crystal, symmetry, system, functional, mean atomic volume [Å^3/atom], experiment
B2 ErZn, Pm-3m, +1% uniaxial strain along [110], DFT (PBEsol), 21.7, -
honeycomb sodium iridate, -, -, SevenNet-0 (machine-learned potential), 11.8, -
Sr2ZrRuO6, "I4/m, no. 87", biaxially strained by +1% in the (001) plane, MACE-MPA-0 (machine-learned potential), 13.7, -
shandite (Ni3Pb2S2), -, biaxially strained by -1.5% in the (0001) plane, SCAN, 17.3, unstrained Ni3Pb2S2 (R-3m): volume = 17.51 Å³/atom (diffraction)
SnSi5C6, "P3m1, no. 156", -, PET-MAD-S 1.6 (machine-learned potential), 11.3, -
Sc3Ga3WO12, R3, -, PET-MAD-S 1.6+D3(BJ) (machine-learned potential), 10.8, -
antifluorite Li2Se, Fm-3m, -, PET-OMAD-S+D3(BJ) (machine-learned potential), 16.4, volume = 18.05 Å³/atom (diffraction)
IrRh, "Pmmm, no. 47", under uniaxial strain of -1% in the [001] direction, PET-MAD-S 1.6 (machine-learned potential), 13.9, -
Sn6SiO8, "P6_3mc, no. 186", under uniaxial strain of -1% in the [0001] direction, DFT (PBE), 19.0, unstrained Sn6SiO8 (P63mc): volume = 18.77 Å³/atom (diffraction)
Mg2PtO4, "Imma, no. 74", under uniaxial strain of -0.75% in the [001] direction, DFT-LDA, 10.7, -
Pd6Ge2Si, P-6, -3.6% biaxial strain in the (0001) plane, DFT (PBEsol), 14.4, -
Zr3S4, "Cmmm, no. 65", biaxially strained by -3% in the (100) plane, GFN1-xTB (tight binding), 21.3, -
Ti2PtNiSi4, "Pm, no. 6", -, DFT (PBE), 14.9, -
Ca2ZrTeO6, C2/m, -, DFT (PBE), 13.9, -
δ′-dititanium nitride, -, biaxially strained by -2.4% in the (001) plane, GFN1-xTB (tight binding), 12.0, unstrained Ti2N (I41/amd): volume = 12.58 Å³/atom (diffraction)
orthorhombic platinum silicide, "Pnma, no. 62", biaxially strained by -1.2% in the (001) plane, DFT (PBE), 15.2, unstrained PtSi (Pnma): volume = 14.79 Å³/atom (diffraction)